{"compound": "BaPtZn", "space_group": "P63/mmc", "system": "(10-12) surface", "method": "r²SCAN", "work function [eV]": 2.81}
{"compound": "Ru3Ge", "space_group": "P4/mmm", "system": "elements: metals", "method": "PBEsol", "energy of the cheapest swap of two unlike atoms [eV]": -0.36}
{"compound": "(0001)-oriented Zr2N surface", "space_group": "P-3m1, No. 164", "method": "the study of adsorption in HSE06 (starting from r²SCAN's structures)", "adsorption energy of H by HSE06 [eV]": -1.43, "adsorption energy of Cl by HSE06 [eV]": -2.91, "adsorption energy of H less that of Cl by HSE06 [eV]": 1.48}
{"compound": "CaMgNi4", "space_group": "F-43m", "system": "(111) surface", "method": "r²SCAN", "surface energy [J/m2]": 1.51}
{"compound": "TaW7", "space_group": "Im-3m", "method": "r²SCAN", "bulk modulus [GPa]": 309}
{"compound": "Sc5Se3", "space_group": "Pnma, No. 62", "method": "r²SCAN", "bulk modulus [GPa]": 78}
{"compound": "LiMn4O8", "space_group": "P212121, No. 19", "method": "r²SCAN+U", "net magnetic moment [μB/atom]": 0.00}
{"compound": "In24RhAs7Se48", "space_group": "P1, No. 1", "method": "r²SCAN+rVV10", "shear modulus [GPa]": 9, "Young's modulus [GPa]": 25}
{"compound": "(100)-oriented V11Ge8 surface", "space_group": "Pnma, No. 62", "method": "r²SCAN", "adsorption energy of whole H2 in r2SCAN [eV]": -0.51}
{"compound": "Zr2AuIn", "space_group": "P4/mmm, No. 123", "method": "r²SCAN", "formation energy [eV/atom]": -0.49}
{"compound": "Hf8C2N3", "space_group": "C2/m, No. 12", "method": "r²SCAN", "formation energy [eV/atom]": -1.21}
{"compound": "MgPd2Ag", "space_group": "I4/mmm, No. 139", "method": "PBEsol", "calculated band gap [eV]": 0.00}
{"compound": "Ba3Zr2O7", "space_group": "I4/mmm, No. 139", "system": "start: r²SCAN", "method": "GW (G0W0 from r²SCAN)", "calculated band gap [eV]": 5.19}
{"compound": "BaZnBe2O4", "space_group": "P-62c, No. 190", "method": "r²SCAN", "elongation of the equilibrium shape": 1, "flatness of the equilibrium shape": 1.18, "share of the equilibrium shape on its main form of face [%]": 56, "mean surface energy of the equilibrium shape [J/m²]": 0.94, "formation energy of a 5 nm particle [eV per atom]": -2.486, "sphericity of the equilibrium shape": 0.93}
{"compound": "NaBiTe2", "space_group": "I41/amd", "method": "r²SCAN", "formation energy [eV/atom]": -0.60}
{"compound": "zirconium monoboride", "space_group": "R-3m, No. 166", "method": "r²SCAN", "elongation of the equilibrium shape": 1, "flatness of the equilibrium shape": 1.314, "share of the equilibrium shape on its main form of face [%]": 25, "mean surface energy of the equilibrium shape [J/m²]": 2.26, "formation energy of a 5 nm particle [eV per atom]": -0.515, "sphericity of the equilibrium shape": 0.95}
{"compound": "In3Se2", "space_group": "R-3m", "system": "(0001) surface", "method": "r²SCAN", "remark": "on (0001), next to In", "barrier to splitting adsorbed H2O in r2SCAN [eV]": 1.63, "barrier to splitting gaseous H2O in r2SCAN [eV]": 1.27, "energy of H2O's fragments side by side in r2SCAN [eV]": 0.15, "transition-state energy for splitting H2O in r2SCAN [eV]": 1.265}
{"compound": "PbMg7Hg8O16", "space_group": "C2/m, No. 12", "method": "r²SCANh", "calculated band gap [eV]": 1.85}
{"compound": "LaPt2Al3", "space_group": "P6/mmm, No. 191", "method": "r²SCAN", "shear modulus [GPa]": 58, "Young's modulus [GPa]": 151}
{"compound": "Be2PbGeP4", "space_group": "I-4, No. 82", "method": "DD-r²SCANH with spin-orbit coupling", "excess of the least direct gap over the band gap by DD-r2SCANH [eV]": 0.56}
{"compound": "K3AgSn3Se8", "space_group": "P4/nbm, No. 125", "method": "HSE06", "calculated least direct gap [eV]": 2.08, "calculated band gap with spin-orbit coupling [eV]": 1.97, "expt.": "band gap 1.8 eV"}
{"compound": "Sc5Sb4Se", "space_group": "Immm, No. 71", "method": "r²SCAN", "elongation of the equilibrium shape": 1.01, "flatness of the equilibrium shape": 1.004, "mean surface energy of the equilibrium shape [J/m²]": 0.53, "formation energy of a 5 nm particle [eV per atom]": -1.139, "sphericity of the equilibrium shape": 0.81}
{"compound": "(100)-oriented Ca5Ge3O surface", "space_group": "I4/mcm, No. 140", "method": "r²SCAN", "adsorption energy of whole N2 in r2SCAN [eV]": -0.31}
{"compound": "indium digermanate", "space_group": "Fd-3m, No. 227", "method": "HSE06 with spin-orbit coupling where it matters, at 300 K", "density-of-states mass of the electrons in HSE06 [mₑ]": 0.24}